Computed values

tetragonal SnNi3 (space group #139)
functional: DFT (PBEsol)
volume: 12 Å³ per atom
experiment: SnNi3 (Fm-3m): volume = 13.37 Å³/atom (diffraction)

monoclinic Sn2Zn2Sr (space group #11)
functional: DFT (PBEsol)
volume: 24 Å³ per atom

monoclinic GaIn3PdSr (space group #8), -1% uniaxial deformation along [010]
functional: PET-OMAD-S (machine-learned potential)
energy relative to the unstrained cell: 0.354 meV/atom
uniaxial stress, positive in tension: -0.488 GPa

NaNbS2 (space group P-6m2), -1% biaxial strain in the (0001) plane
functional: DFT (LDA)
calculated band gap: 0.4 eV

triclinic C10H10O4S2 (space group #2), under 2 GPa pressure
functional: rVV10
calculated smallest direct gap: 2.831 eV

rhombohedral HfLa2MgO6 (space group #148)
functional: vdW-DF-cx
mean electron effective mass: 2.39 electron masses

trigonal Sn3Cl2Br4 (space group #164)
functional: hybrid DFT (HSE06)
calculated band gap: 2.9 eV

Ti2SiAsTe2 (space group P-4m2)
functional: HSE06+D3(BJ)
density of states within about 0.2 eV of the Fermi level: 0.271 states/eV per atom
shear modulus (Hill average): 55.81 GPa
Young's modulus (Hill average): 134.1 GPa
elastic constant C11: 208.1 GPa
elastic constant C12: 64.00 GPa
elastic constant C13: 44.45 GPa

tetragonal ZnPt3V2 (space group #123)
functional: DFT (r2SCAN)
lattice constant a: 2.730 Å
lattice constant c: 11.36 Å
density: 14.76 g/cm³
mean distance to the nearest neighbour: 2.685 Å
shortest distance from Zn to its first shell of neighbours: 2.719 Å
longest distance from Zn to its first shell of neighbours: 2.730 Å

Pd5Si (space group C2/m)
functional: WC
density of states within about 0.2 eV of the Fermi level: 0.601 states/eV per atom

orthorhombic Al3Se2S (space group #71)
functional: DFT (PBEsol)
formation energy: -0.5 eV per atom

Pt7Pd (space group Fm-3m), at 12 GPa
functional: hybrid DFT (HSE06)
calculated band gap: 0.0 eV

tetragonal MgPb3S4 (space group #123), +3% biaxial strain parallel to (001), zero out-of-plane strain
functional: SCAN
hole mass (harmonic mean over directions): 0.166 m_e
energy relative to the unstrained cell: 18.29 meV/atom
mean in-plane stress, positive in tension: 3.717 GPa

cubic AuS (space group #225)
functional: LDA (VWN)
density of states within about 0.2 eV of the Fermi level: 0.452 states/eV per atom
mean Fermi velocity: 10.24 10⁵ m/s

InTi2N MAX phase
functional: WC
calculated band gap: 0.0 eV
experiment: band gap = 0 eV (Cr2AlC type, a metal, no gap)

triclinic MoPbSe4 (space group #2)
functional: BEEF-vdW
formation energy: -0.3 eV per atom

triclinic Pt2SnZrSe8 (space group #1), (001) plane strained biaxially by -2%
functional: r2SCAN+rVV10
volume: 23 Å³ per atom

trigonal PtSn2Te6 (space group #164)
functional: HSEsol
density of states within about 0.2 eV of the Fermi level: 0.232 states/eV per atom

orthorhombic NiHf3 (space group #63)
functional: DFT (r2SCAN)
density: 12.86 g/cm³
mean distance to the nearest neighbour: 2.600 Å
lattice constant a: 3.200 Å
lattice constant b: 10.78 Å
lattice constant c: 8.894 Å
mean distance from the Ni site to its 6 nearest neighbours: 2.605 Å

trigonal Sn3SeTe2 (space group #164)
functional: optPBE-vdW
volume: 32 Å³ per atom

hexagonal Mg5Cd (space group #189)
functional: DFT (PBEsol)
calculated band gap: 0.0 eV

tetragonal CrLi3O8 (space group #121)
functional: DFT (PBEsol)
net magnetic moment: 0.1 μB per atom

hexagonal CuPdCo4 (space group #174), +1.6% uniaxial deformation along [11-20]
functional: DFT (PBEsol)
lattice constant a: 4.368 Å
lattice constant c: 4.096 Å
density: 9.843 g/cm³
mean distance to the nearest neighbour: 2.480 Å
shortest distance from Co to its first shell of neighbours: 2.459 Å
longest distance from Co to its first shell of neighbours: 2.661 Å

triclinic C4H5N3O2 (space group #1), +1% uniaxial deformation along [010]
functional: r2SCAN+D3(BJ)
hole mass (harmonic mean over directions): 1.671 m_e
energy relative to the unstrained cell: 0.090 meV/atom
uniaxial stress, positive in tension: 0.358 GPa